Computed values

- rocksalt strontia, +2.4% shear strain between [001] and [110]: PBEsol (remark: without LO-TO splitting) top zone-centre optical mode 207 cm-1 [lab value: unstrained SrO (Fm-3m): highest zone-centre phonon = 224.2 cm⁻¹ (TO mode)]
- B2Rh3Sc [P6/mmm], +3% shear strain between [0001] and [1-100]: PET-OMAD-S (machine-learned potential) lowest optical-branch frequency at the BZ center (negative for an imaginary mode) 36.42 cm-1
- CsLiNaS4Ta [I-4], at 4 GPa: rev-vdW-DF2 volume 25 Å³ per atom
- cadmium(II) chloride [R-3m]: r2SCAN+D4 volume 25 Å³ per atom